DFT results

| crystal | symmetry | system | functional | average volume per atom [Å3/atom] | lab value |
|---|---|---|---|---|---|
| CsAsTe2 | P4/mbm | - | r²SCAN | 39.2 | - |
| Al3Ga4As7 | Cm | +1.2% biaxial strain parallel to (100) | MACE-MPA-0 (machine-learned potential) | 23.9 | - |
| Mg3YSi2 | P6/mmm | external pressure of 1.5 GPa | PBEsol | 19.7 | - |
| Sr2BaGe3O9 | P4/mmm | +4.5% biaxial strain parallel to (110) | r²SCAN | 12.2 | - |
| B1 PbTe | - | external pressure of 1.5 GPa | PBEsol | 32.4 | PbTe (Fm-3m) at ambient pressure: volume 33.60 Å³/atom (diffraction) |
| Pb3Mo2O7 | I4/mmm | - | PBE | 14.2 | - |
| 14H-SiC | - | external pressure of 7.5 GPa | Vashishta (force field) | 10.0 | SiC (P3m1) at ambient pressure: volume 10.35 Å³/atom (diffraction) |
| ordered Si0.5Ge0.5 | R3 | - | PET-OMat-S (machine-learned potential) | 21.9 | - |
| beta-AlNi | - | - | SCAN | 11.6 | volume 11.96 Å³/atom (diffraction) |
| InCuLi2 | Fm-3m | - | PBE | 15.6 | - |
| ordered Si1.5Ge0.5C | P3m1 | - | PBE+D3(BJ) | 12.8 | - |
| In3ScFe2S8 | R-3m | -0.75% biaxial strain parallel to (0001) | SevenNet-l3i5 (machine-learned potential) | 21.3 | - |
| CrV2Sr5O10 | Cm | - | PBE+U | 14.6 | - |
| AlCd | R-3m | - | PBE | 20.1 | - |
| ordered Hf0.5Ti0.5IrSi2 | Pm | external pressure of 4.5 GPa | PBEsol | 14.2 | - |
| Ba2BiSbO6 | Fm-3m | +1.2% biaxial strain in the (001) plane | PBEsol+D3 | 16.1 | unstrained Ba2BiSbO6 (Fm-3m): volume 15.79 Å³/atom (diffraction) |